First-principles data

With GFN1-xTB (tight binding), we obtain for Pb4STe3 (R-3m) (+3% equibiaxial strain in (0001)) a cell volume per atom of 29 A^3/atom.

Calculations on palmierite-type O8Sr3V2 (+1% equibiaxial strain in (10-10)) with DFT-PBEsol yield a cell volume per atom of 14 A^3/atom. When unstrained O8Sr3V2 (R-3m) is measured, the volume is 14.10 Å³/atom (diffraction).